Simulation summary

CuIn2 [Fm-3m, cubic], +1.6% uniaxial strain along [001]
functional: GGA-PBEsol
mean atomic volume: 20.6 A^3/atom

O8SiZr3 [P2/m, monoclinic], on the lattice of Sn3SiO8
functional: GGA-PBE
mean NN distance: 1.951 angstrom
mean bond length between the Zr site and its 6 nearest neighbours: 2.079 angstrom

CN3V4 [Cmmm, orthorhombic]
functional: GGA-PBEsol
formation energy: -1.02 eV atom⁻¹

CoHf2 [Fm-3m, cubic]
functional: GGA-PBEsol
mean atomic volume: 19.0 A^3/atom

HfO7SnSr3 [I4mm, tetragonal]
functional: SevenNet-l3i5 (machine-learned potential)
mean atomic volume: 14.9 A^3/atom

germanium-II
functional: GFN1-xTB (tight binding)
mean atomic volume: 19.2 A^3/atom
experiment: Ge (Fd-3m): volume 22.63 Å³/atom (diffraction)

ordered Hf0.25Zr0.75O2 [Pmmm, orthorhombic]
functional: GGA-PBE
remark: doubtful: it includes the strain energy of another functional's geometry
formation energy: -3.41 eV atom⁻¹

InSbTe3, sheet, +1.5% biaxial strain in its plane
functional: PET-OMat-S (machine-learned potential)
strain energy E_s: 3.244 meV/atom
mean normal membrane stress (tension positive): 1.042 N/m